With DFT-r2SCAN, we obtain for SiSn (I-4) a unit-cell parameter a of 9.465 Å and a lattice constant c of 5.999 Å.

Calculations on rhombohedral CoCuAl$_5$ (R3m, rhombohedral) with DFT-r2SCAN yield a unit-cell parameter a of 2.801 Å, a lattice constant c of 43.69 Å, a crystallographic density D$_x$ of 4.319 g/cm3, a mean nearest-neighbour distance of 2.545 Å and a minimum interatomic distance of 2.445 Å.

With DFT-HSE06, we obtain for the point defect $\mathrm{N_{O}}$ (4-fold site) in tetragonal Zr$_3$SiO$_8$ (I$\bar{4}$2m, tetragonal) (1 of 32 replaced) a unit-cell parameter a of 4.971 Å, a lattice constant c of 10.38 Å, an avg. dopant–NN distance of 1.739 Å and a relative change in volume per atom of 0.349 %.

With DFT-HSE06, we obtain for tetragonal potassium tetrafluorobromate (KBrF$_4$) (I4/mcm, tetragonal) a unit-cell parameter a of 6.261 Å and a lattice constant c of 11.20 Å. In the lab, KBrF4 (I4/mcm) shows a = 6.174, c = 11.103 Å (diffraction).

With DFT-r2SCAN, we obtain for tetragonal BaMg$_2$AgSi (I4mm, tetragonal) a unit-cell parameter a of 4.581 Å and a lattice constant c of 12.02 Å.

With r2SCAN+D3(BJ), we obtain for trigonal Sn$_2$PtS$_3$Se$_3$ (P3m1, trigonal) a unit-cell parameter a of 3.703 Å and a lattice constant c of 17.45 Å.

With DFT-r2SCAN, we obtain for monoclinic BaCaCuO$_3$ (C2/m, monoclinic) a unit-cell parameter a of 12.96 Å, a unit-cell parameter b of 3.923 Å, a lattice constant c of 7.145 Å, a crystallographic density D$_x$ of 5.483 g/cm3, a mean nearest-neighbour distance of 2.113 Å and an interaxial angle β in the conventional cell of 105.5 degrees.

Calculations on the point defect $\mathrm{Ga_{Sn}}$ in monoclinic Mg$_2$Sn$_2$PAs$_3$ (C2, monoclinic) (1 of 8 replaced) with DFT-r2SCAN yield a unit-cell parameter a of 13.18 Å, a unit-cell parameter b of 6.026 Å, a lattice constant c of 5.999 Å, an average bond length at the dopant site (4 nearest neighbors) of 2.446 Å and a relative change in volume per atom of -1.363 %.

Calculations on the point defect $\mathrm{W_{Ti}}$ (14-fold site) in tetragonal Ti$_2$Pt$_2$Cu$_2$InAl (P$\bar{4}$m2, tetragonal) (1 of 8 replaced) with DFT-r2SCAN yield a unit-cell parameter a of 4.332 Å, a lattice constant c of 6.411 Å, an average bond length at the dopant site (14 nearest neighbors) of 2.914 Å and a relative change in volume per atom of -0.035 %.

With DFT-PBEsol, we obtain for the point defect $\mathrm{Sb_{Ge}}$ in inverse Heusler Mn$_2$CoGe (1 of 8 replaced) (remark: doubtful) a unit-cell parameter a of 5.682 Å, an average bond length at the dopant site (8 nearest neighbors) of 2.528 Å and a relative change in volume per atom of 1.822 %.

With r2SCAN+D3(BJ), we obtain for trigonal Ta$_{12}$GeSe$_{23}$ (P31m, trigonal) a unit-cell parameter a of 6.014 Å and a lattice constant c of 25.39 Å.

Calculations on the point defect $\mathrm{Mg_{Zr}}$ in tetragonal dizirconium silicide (Zr$_2$Si) (I4/mcm, tetragonal) (1 of 16 replaced) with DFT-r2SCAN yield a unit-cell parameter a of 6.626 Å, a lattice constant c of 5.299 Å, an average bond length at the dopant site (15 nearest neighbors) of 3.232 Å and a relative change in volume per atom of -0.071 %.

With DFT-r2SCAN, we obtain for the point defect $\mathrm{Fe_{Co}}$ (next to 4 Co, 4 Ru and 4 Ta) in tetragonal Ta$_2$Ru$_3$Co$_3$ (P$\bar{4}$m2, tetragonal) (1 of 12 replaced) a unit-cell parameter a of 3.773 Å, a lattice constant c of 7.602 Å, an average bond length at the dopant site (12 nearest neighbors) of 2.678 Å and a relative change in volume per atom of 2.716 %.

Calculations on the point defect $\mathrm{Cl_{S}}$ (next to 2 Cd and 2 Zn) in monoclinic Mg$_2$CdZn$_3$S$_6$ (Cm, monoclinic) (1 of 12 replaced) with DFT-r2SCAN yield a unit-cell parameter a of 20.89 Å, a unit-cell parameter b of 3.863 Å, a lattice constant c of 6.465 Å, an average bond length at the dopant site (4 nearest neighbors) of 2.580 Å and a relative change in volume per atom of 1.056 %.

With DFT-r2SCAN, we obtain for tetragonal VCr$_4$Ir$_5$ (P4/mmm, tetragonal) a unit-cell parameter a of 2.671 Å and a lattice constant c of 18.30 Å.

With DFT-HSE06, we obtain for the point defect $\mathrm{Nb_{Zr}}$ (site 3 of 6) in orthorhombic Zr$_6$O$_{11}$ (Pmm2, orthorhombic) (doped with 8.33% niobium) a unit-cell parameter a of 3.578 Å, a unit-cell parameter b of 3.584 Å, a lattice constant c of 15.48 Å, an average bond length at the dopant site (4 nearest neighbors) of 1.984 Å and a relative change in volume per atom of -0.401 %.